DFT results

LDA (VWN) gives Hf4C3N (Cmmm) a density of states within about 0.2 eV of the Fermi level of 0.172 states/eV per atom.
DFT (PBEsol) gives Nb2CN (P3m1) (+3.6% uniaxial strain along [1-100]) a density of states within about 0.2 eV of the Fermi level of 0.636 states/eV per atom, a mean Fermi velocity of 3.922 10⁵ m/s, an energy relative to the unstrained cell of 2.917 meV/atom and a uniaxial stress, positive in tension of 2.221 GPa.
DFT (PBEsol) gives PbSi3CGe3 (Pmm2) (+1% biaxial strain in the (100) plane) a density of states within about 0.2 eV of the Fermi level of 0.208 states/eV per atom, an energy relative to the unstrained cell of 2.067 meV/atom and a mean in-plane stress, positive in tension of 1.661 GPa.
DFT (LDA) predicts that rock-salt zirconium nitride (Fm-3m) has a density of states within about 0.2 eV of the Fermi level of 0.321 states/eV per atom, a mean Fermi velocity of 10.46 10⁵ m/s, a shear modulus (Hill average) of 166.5 GPa, a Young's modulus (Hill average) of 416.8 GPa, an elastic constant C11 of 617.5 GPa and an elastic constant C12 of 110.9 GPa. When it is measured, the shear modulus is 157 GPa (cubic rocksalt), the Young's modulus is 510 GPa (fcc), the C11 is 471 GPa (rock salt) and the C12 is 88 GPa (rock salt).
DFT (PBEsol) gives TaW (Cmmm) (-2.4% biaxial strain in the (100) plane) a density of states within about 0.2 eV of the Fermi level of 0.645 states/eV per atom, a mean Fermi velocity of 7.106 10⁵ m/s, an energy relative to the unstrained cell of 24.55 meV/atom and a mean in-plane stress, positive in tension of -10.47 GPa.
PW91 predicts that L12 Ni3Fe (Pm-3m) has a density of states within about 0.2 eV of the Fermi level of 0.758 states/eV per atom, a mean Fermi velocity of 2.927 10⁵ m/s, a spin polarisation near the Fermi level of -58.95 % and a largest spin moment on one atom of 2.914 μB. When it is measured, the ordered moment is 2.97 μB (for Fe, neutron diffraction).
DFT (PBEsol) predicts that Cr3In2 (R-3m) has a density of states within about 0.2 eV of the Fermi level of 1.060 states/eV per atom.
LAK gives ordered Hf0.5Zr0.5B (P4/mmm) a density of states within about 0.2 eV of the Fermi level of 0.542 states/eV per atom and a mean Fermi velocity of 6.898 10⁵ m/s.
DFT (LDA) gives VHI (P6_3/mmc) a density of states within about 0.2 eV of the Fermi level of 1.254 states/eV per atom, a spin polarisation near the Fermi level of 100 % and a largest spin moment on one atom of 2.544 μB.
optB88-vdW gives Cu6AlPb (Pmm2) a density of states within about 0.2 eV of the Fermi level of 0.294 states/eV per atom.
DFT (r2SCAN) predicts that NiAg2Cu4 (I4mm) (at 16 GPa) has a density of states within about 0.2 eV of the Fermi level of 0.307 states/eV per atom.
rSCAN gives Ti2V2Si3Ge (Pm) a density of states within about 0.2 eV of the Fermi level of 0.643 states/eV per atom.
DFT (PBEsol) predicts that Hg2AsCl (P3m1) (on the lattice of Cd2AsCl) has a density of states within about 0.2 eV of the Fermi level of 0.168 states/eV per atom.
rVV10 predicts that Ti2CS2 (I4/mmm) (+3.38% shear strain between [110] and [001]) has a density of states within about 0.2 eV of the Fermi level of 0.355 states/eV per atom, an energy relative to the unstrained cell of 0.800 meV/atom and a shear stress of 0.426 GPa.
DFT (PBEsol) predicts that Zr5C2N3 (R-3m) (at 8 GPa) has a density of states within about 0.2 eV of the Fermi level of 0.242 states/eV per atom.
DFT (PBEsol) gives TiAl4 (R-3m) (on the lattice of CoAl4) a density of states within about 0.2 eV of the Fermi level of 0.537 states/eV per atom.
DFT (r2SCAN) predicts that IrSi2 (Fm-3m) (-2.4% uniaxial strain along [001]) has a density of states within about 0.2 eV of the Fermi level of 0.314 states/eV per atom, a mean Fermi velocity of 8.695 10⁵ m/s, an energy relative to the unstrained cell of 0.479 meV/atom and a uniaxial stress, positive in tension of -0.804 GPa.
DFT (PBE) predicts that MnCoNi6 (P4/mmm) has a density of states within about 0.2 eV of the Fermi level of 1.145 states/eV per atom, a spin polarisation near the Fermi level of -63.69 % and a largest spin moment on one atom of 3.297 μB.
DFT (PBE) gives Au (Fm-3m) a density of states within about 0.2 eV of the Fermi level of 0.291 states/eV per atom, a mean Fermi velocity of 13.30 10⁵ m/s, a shear modulus (Hill average) of 18.72 GPa, a Young's modulus (Hill average) of 53.78 GPa, an elastic constant C11 of 155.5 GPa and an elastic constant C12 of 133.5 GPa. In the lab, it shows a shear modulus of 27.9 GPa (fcc), a Young's modulus of 80 GPa (fcc, 293 K), a C11 of 191 GPa (cubic, 298 K) and a C12 of 163.1 GPa (fcc, 298 K).
DFT (PBE) predicts that TaSi (Cmmm) has a density of states within about 0.2 eV of the Fermi level of 0.417 states/eV per atom, a mean Fermi velocity of 8.186 10⁵ m/s, a shear modulus (Hill average) of 92.00 GPa and a Young's modulus (Hill average) of 236.2 GPa.
DFT (r2SCAN) predicts that ordered NbS1.5Se0.5 (P3m1) has a density of states within about 0.2 eV of the Fermi level of 0.852 states/eV per atom.
DFT (PBEsol) gives Ti2CSn MAX phase (P63/mmc) a density of states within about 0.2 eV of the Fermi level of 0.444 states/eV per atom.
DFT (PBEsol) gives AuCr2GaO4 (C2/m) (+1% biaxial strain in the (001) plane) (remark: not the ground state) a density of states within about 0.2 eV of the Fermi level of 0.312 states/eV per atom, a spin polarisation near the Fermi level of 13.07 %, a largest spin moment on one atom of 2.247 μB, an energy relative to the unstrained cell of 2.103 meV/atom and a mean in-plane stress, positive in tension of 2.537 GPa.
DFT (PBE) predicts that gamma-molybdenum monocarbide has a density of states within about 0.2 eV of the Fermi level of 0.216 states/eV per atom, a mean Fermi velocity of 5.504 10⁵ m/s, a Drude plasma energy (mean over directions) of 4.159 eV, a Drude plasma energy (in the basal plane) of 4.317 eV, a Drude plasma energy (along c) of 3.824 eV and a resistivity times mean free path, ρλ (mean over directions) of 16.62 10⁻¹⁶ Ω m².